DFT results

tetragonal KAg2PS4 (No. 121) by r²SCAN -> formation enthalpy -0.60 eV per atom
hexagonal Nd3Ga3Ge2O10S3 (No. 190) by r2SCAN+D4 -> formation enthalpy -2.39 eV per atom
delafossite AgInO2, structure relaxed at the r²SCAN level by G0W0@r2SCAN -> calculated band gap 1.84 eV [expt.: optical gap 2.1 eV (from a Tauc plot, at an unstated temperature, by diffuse reflectance, on a powder)]
marcasite-type RuSb2 (Pnnm) by PBE -> V/N 21.9 Å³/atom [expt.: volume 21.05 Å³/atom (diffraction)]
cubic Cs2AgInCl6 by r2SCAN+D4 -> V/N 28.7 Å³/atom [expt.: volume 28.68 Å³/atom (213 K, diffraction)]
orthorhombic Ba8Sn4S15 (No. 29) by BLYP (remark: it relaxed far from the starting structure) -> V/N 32.3 Å³/atom
rutile-type CoF2 by LAK -> V/N 11.8 Å³/atom [expt.: volume 11.69 Å³/atom (diffraction)]
orthorhombic BaLa2In2S7 (No. 55), structure relaxed at the r²SCAN level by DD-RSH-CAM with spin-orbit coupling -> calculated band gap 2.56 eV
α-Dy2S3 by BEEF-vdW -> length of lattice vector a 7.347 angstrom, unit cell dimension b 3.893 angstrom, unit-cell parameter c 15.255 angstrom [expt.: a = 7.284, b = 3.881, c = 15.143 Å (diffraction, on the paper's own axes)]
PrFe4P12 (Im-3) by optB86b-vdW -> V/N 14.0 Å³/atom [expt.: volume 14.03 Å³/atom (diffraction)]
C1b MnPtSn by HSEsol -> length of lattice vector a 6.197 angstrom [expt.: a = 6.263 Å (diffraction)]
orthorhombic BaTm2CuO5 (No. 62) by HSEsol -> V/N 12.8 Å³/atom [expt.: volume 13.28 Å³/atom (diffraction)]
B20 PdGa by LAK -> V/N 15.6 Å³/atom [expt.: volume 14.68 Å³/atom (295 K, diffraction)]
spinel ZnCr2O4 by BEEF-vdW -> calculated lowest direct bandgap 1.78 eV
delafossite AgGaO2 (No. 166) by optB86b-vdW -> bulk elastic modulus 148 GPa [expt.: bulk modulus 169 GPa (3-layer polytype, powder, synchrotron XRD to 9.7 GPa)]
LiGaO2 (Pna21), on the r2SCAN structure by DD-RSH-CAM with spin-orbit coupling -> calculated lowest direct bandgap 7.16 eV [expt.: band gap 5.6 eV (orthorhombic)]
cubic YB6 (No. 221) by r²SCAN -> length of lattice vector a 4.089 angstrom [expt.: a = 4.102 Å (CaB6 type, polycrystal, prepared by borothermal method)]
rock-salt BaS (No. 225) by AM05 -> length of lattice vector a 6.366 angstrom [expt.: a = 6.39 Å (rock salt)]
orthorhombic Ba2YCu3O7 by LDA (remark: the same as without the splitting, since it is a metal in LDA) -> maximum phonon frequency at Γ with the non-analytical term correction 598 cm^-1
D022 NbAl3 (No. 139) by PBEsol -> length of lattice vector a 3.825 angstrom [expt.: a = 3.845, c = 8.601 Å (D0_22)]
A15 Ti3Au by RPBE -> local spin moment on Ti 0.00 Bohr magnetons
orthorhombic BaAg2SnS4 (No. 23), structure relaxed at the r²SCAN level by B3LYP -> calculated band gap 1.72 eV [expt.: band gap 1.77 eV (powder, UV-Vis-NIR diffuse reflectance)]
B3 AlP by rVV10 -> formation enthalpy -0.68 eV per atom [expt.: formation enthalpy -167 kJ/mol (zinc blende, 298 K)]
cubic YbB6 (No. 221) by revTPSS -> total magnetic moment per atom 0.00 μB/atom
hexagonal Bi2Ge3O9 (No. 176) by vdW-DF3-opt2 -> bulk elastic modulus 52 GPa
monoclinic CrCl3 (No. 12) by PBEsol -> calculated band gap 1.61 eV [expt.: optical gap 3.1 eV (monoclinic layered, optical transmission)]
AlB2-type ErSi2 by r2SCAN+D3 -> V/N 18.2 Å³/atom
monoclinic BiVO2(SeO3)2 (No. 14) by PBE0 -> formation enthalpy -1.32 eV per atom
dolomite CaMg(CO3)2 by vdW-DF2 -> bulk elastic modulus 91 GPa [expt.: bulk modulus 95 GPa (dolomite)]
CsYCdSe3 (Cmcm) by BLYP -> V/N 35.4 Å³/atom [expt.: volume 30.91 Å³/atom (153 K, diffraction)]
antiferroelectric orthorhombic NaNbO3 (No. 57) by r2SCAN0 -> V/N 11.6 Å³/atom [expt.: volume 11.89 Å³/atom (diffraction)]
orthorhombic WTe2 by vdW-DF3-opt2 -> local spin moment on W 0.00 Bohr magnetons